Simulation summary

compound  symmetry  measured  method  result
CsTaF6  R-3  -  HSE06  calculated smallest direct gap 8.74 eV; theoretical density 4.40 g/cm³; E_hull (compound itself excluded from the hull) -72 meV per atom
BiSeI  Pnma  BiSeI (Pnma): smallest direct gap 1.39 eV (film, room-temperature photoluminescence peak)  HSE06  calculated smallest direct gap 2.20 eV
SnBrCl  P6_3mc  -  HSE06  calculated smallest direct gap 3.81 eV; calculated E_gap with SO coupling 3.43 eV
TlAl2TeBr5  P1  -  HSEsol  calculated smallest direct gap 4.43 eV; calculated E_gap with SO coupling 3.99 eV; theoretical density 4.16 g/cm³; E_hull (compound itself excluded from the hull) 22 meV per atom
Li2LaCuAs2  P3m1  -  HSE06  calculated smallest direct gap 1.32 eV
YPtCl7  R3  -  HSE06  calculated smallest direct gap 2.80 eV
KInGeTe4  I-4  -  HSE06  calculated smallest direct gap 1.57 eV
ThClF3  C2/m  -  HSE06  calculated smallest direct gap 6.69 eV; theoretical density 5.33 g/cm³; E_hull (compound itself excluded from the hull) 55 meV per atom
Ba2LaNbO6  P2_1/c  -  r²SCAN  calculated smallest direct gap 3.71 eV
BaCa2N2  P-3m1  -  r²SCAN  calculated smallest direct gap 1.39 eV
Ba2LuTaO6  I4/mmm  -  HSE06  calculated smallest direct gap 4.92 eV
Cs2CdMn2S4  P4_2/nnm  -  HSE06  calculated smallest direct gap 3.51 eV